DFT (LDA) predicts that CuInSi (space group #107) has a formation energy of 0.2 eV per atom.

Experimentally, TiO2 (I41/amd) has a band gap of 3.3 eV (anatase). GW (G₀W₀@PBEsol) gives anatase TiO2 (space group I41/amd) a calculated band gap of 3.6 eV.

DFT (PBE) predicts that Nb2TiHfO8 (space group #47) has a density of states within about 0.4 eV of the Fermi level of 0.416 states/eV per atom, a spin polarisation near the Fermi level of 17.45 % and a largest spin moment on one atom of 0.280 μB.

DFT (PBEsol) gives ordered Ge0.75Si0.25 (space group #156) (under uniaxial strain of -0.5% in the [0001] direction) a volume of 22 Å³ per atom.

PET-OMat-S (machine-learned potential) gives Ta2NbCN2 (space group #38) a volume of 12 Å³ per atom.

DFT (r2SCAN) gives Sn5STe4 (space group I4/mmm) (remark: doubtful: it includes the strain energy of another functional's geometry) a formation energy of -0.3 eV per atom.

When SrRuO3 (Pnma) is measured, the longitudinal speed of sound is 6.31 km/s (at 97% of the theoretical density, at room temperature, by ultrasonic pulse-echo, on a sintered polycrystal) and the transverse speed of sound is 3.083 km/s (polycrystal, 295 K, experimental column of Table IV). When SrRuO3 (orthorhombic distorted perovskite, Pnma) is measured, the Debye temperature is 368 K (ceramic, calorimetric, thermal relaxation calorimetry). PET-OMat-S (machine-learned potential) predicts that cubic SrRuO3 (space group Pm-3m) has a longitudinal speed of sound in a polycrystal of 6.064 km/s, a transverse speed of sound in a polycrystal of 3.107 km/s and an elastic Debye temperature of 446.3 K.

Experiment gives unstrained SiO2 (P42/mnm) a highest zone-centre phonon of 966.2 cm⁻¹ (Raman). non-SCC DFTB (tight binding) predicts that SiO2 (space group P6222) (-3% biaxial strain in the (10-10) plane) (remark: without LO-TO splitting) has a highest zone-center phonon of 1261 cm⁻¹.

DFT (PBEsol) gives PtNiGeSi (space group #31) (+1.5% equibiaxial strain in (100)) a volume of 14 Å³ per atom.

PBE+D2 predicts that Si3As4 (space group #176) has a formation energy of 0.3 eV per atom.

WC gives Sc2GaN3 (space group #139) a bulk modulus of 206 GPa.

DFT (PBEsol) gives ordered Ga0.625Al0.375N (space group #8) (under uniaxial strain of +1% in the [001] direction) a hole mass (harmonic mean over directions) of 0.580 m_e, an energy relative to the unstrained cell of 0.862 meV/atom and a uniaxial stress, positive in tension of 2.582 GPa.

GFN1-xTB (tight binding) gives ordered NiGe0.125Si0.875 (space group #8) (-0.8% equibiaxial strain in (001)) (remark: doubtful: it relaxed to a cell whose proportions differ from the given one's by over 8%) an energy relative to the unstrained cell of 0.049 meV/atom and a mean in-plane stress, positive in tension of -0.547 GPa.

DFT (PBE) predicts that Cu2NF (space group P-4m2) has a density of states within about 0.2 eV of the Fermi level of 0.309 states/eV per atom and a mean Fermi velocity of 3.676 10⁵ m/s.

hybrid DFT (HSE06) gives a sheet of SnBi2Se2Te2 (remark: doubtful) an electron affinity of 4.5 eV.

As measured, unstrained TbAs (Fm-3m) has an ordered moment of 7.7 μB (powder, for Tb, neutron diffraction). DFT (PBEsol) predicts that TbAs (space group Fm-3m) (-0.5% uniaxial strain along [110]) has a density of states within about 0.2 eV of the Fermi level of 3.028 states/eV per atom, a mean Fermi velocity of 0.486 10⁵ m/s, a spin polarisation near the Fermi level of -95.64 %, a largest spin moment on one atom of 5.802 μB, an energy relative to the unstrained cell of 0.240 meV/atom and a uniaxial stress, positive in tension of -0.499 GPa.

DFT (PBE) predicts that a 2D sheet of ordered W0.5Mo0.5S2 has a lattice constant a of 3.185 Å, a lattice constant b of 5.518 Å, a mean distance to the nearest neighbour of 2.414 Å, a height between the outermost atoms of 3.135 Å, a shortest distance from S to its first shell of neighbours of 2.411 Å and a longest distance from S to its first shell of neighbours of 2.421 Å.

DFT (LDA) predicts that ScPbSe2I (space group #119) has a volume of 33 Å³ per atom.

MACE-MPA-0 (machine-learned potential) gives Mn3Co3Pt2 (space group #99) (+2% equibiaxial strain in (001)) (remark: not the ground state) a volume of 13 Å³ per atom.

DFT (PBEsol) predicts that MgZn2O3 (space group P63mc) (on the lattice of CdZn2O3) has an elastic constant C33 of 163.9 GPa, an elastic constant C44 of 41.18 GPa, a Poisson's ratio (Hill average) of 0.261, a longitudinal speed of sound in a polycrystal of 5.887 km/s, a transverse speed of sound in a polycrystal of 3.347 km/s and an elastic Debye temperature of 470.1 K.

DFT (PBEsol) predicts that Hf2N2S (space group P63/mmc) (-1.5% biaxial strain in the (0001) plane) has a volume of 14 Å³ per atom.

PET-OMAD-S (machine-learned potential) predicts that Al2PAs (space group P3m1) has a bulk modulus of 74 GPa.

DFT (PBE) gives NbSSe (space group #164) (using the MoSSe cell parameters) a density of states within about 0.2 eV of the Fermi level of 0.835 states/eV per atom.

DFT (PBEsol) gives ordered Cd0.5Hg0.5S (space group #156) (+2.4% equibiaxial strain in (10-10)) a lowest optical phonon at the zone centre (negative if imaginary) of 33.14 cm⁻¹.

rigid-ion Morse (force field) gives ideal beta-cristobalite GeO2 (+2% equibiaxial strain in (110)) an energy relative to the unstrained cell of 9.002 meV/atom and a mean in-plane stress, positive in tension of 3.483 GPa.

GFN1-xTB (tight binding) predicts that a 2D sheet of WS2 (under an in-plane biaxial strain of +1.6%) has an energy relative to the unstrained cell of 6.422 meV/atom and a mean in-plane stress, positive in tension of 2.100 N/m.

HSE06@PBE gives GeZr3O8 (space group #115) a calculated smallest direct gap of 2.235 eV.

DFT (PBE) predicts that Al2TaNbO8 (space group #8) (-1.2% equibiaxial strain in (010)) has a calculated band gap of 3.7 eV.

MACE-MPA-0 (machine-learned potential) gives SrSc2ZrO6 (space group #155) (remark: without LO-TO splitting) a highest zone-center phonon of 705 cm⁻¹.

DFT (PBEsol) gives SnWO5 (space group #107) (at a pressure of 20 GPa) a lattice constant a of 5.261 Å, a lattice constant c of 7.412 Å, a density of 6.194 g/cm³ and a mean distance to the nearest neighbour of 1.811 Å.

vdW-DF-C09 predicts that Ba2ZrPbO6 (space group #123) (under biaxial strain of +1% in the (110) plane, other dimensions fixed) (remark: doubtful) has a hole mass (harmonic mean over directions) of 1.188 m_e.

DFT (PBEsol) predicts that NaLaTi2O6 (space group #123) has a density of 5.082 g/cm³, a mean distance to the nearest neighbour of 2.077 Å, a lattice constant a of 3.851 Å, a lattice constant c of 7.793 Å and a mean distance from the Ti site to its 6 nearest neighbours of 1.941 Å.